DFT results

Formula & Symmetry & Case & Functional & Remark & Result & lab value \\
\hline
B2 ScAl & Pm-3m & -1.5% biaxial strain in the (001) plane & MACE-MPA-0 (machine-learned potential) & - & volume per atom 19.3 A^3/atom & - \\
CuSbS2 & R3m & on the lattice of CuSbSe2 & DFT (LDA) & - & average DOS within approximately ±0.2 eV of the Fermi level 0.384 states/eV per atom; mean Fermi speed 3.406 10⁵ m/s & - \\
tetragonal Ca4P2O & #139 & ε_biax = +0.75% in the (110) plane & DFT (LDA) & doubtful & mean high-frequency relative permittivity 8.064; static refractive index n(0) averaged over directions 2.840 & - \\
hcp Li & P63/mmc & +5.4% shear strain between [11-20] and [1-100] & PET-OMat-S (machine-learned potential) & - & elastic strain energy 0.311 meV/atom; shear stress τ 0.152 GPa & - \\
SnSiO4 & P21 & +0.75% shear strain between [001] and [010] & DFT-HSE06 & - & calculated lowest direct bandgap 5.001 eV & - \\
tetragonal ZnSO4 & #82 & - & DFT-PBEsol & - & conduction-band effective mass 0.59 m_0 & - \\
hexagonal WMoSe4 & #187 & - & LDA (VWN) & - & calculated E_gap 0.74 eV & Mo0.5W0.5Se2 (monolayer, P63/mmc): optical gap 1.65 eV (monolayer, 12 K, photoluminescence) \\
trigonal SnGeAs2 & #156 & - & PBE+D3(BJ) & - & volume per atom 29.4 A^3/atom & - \\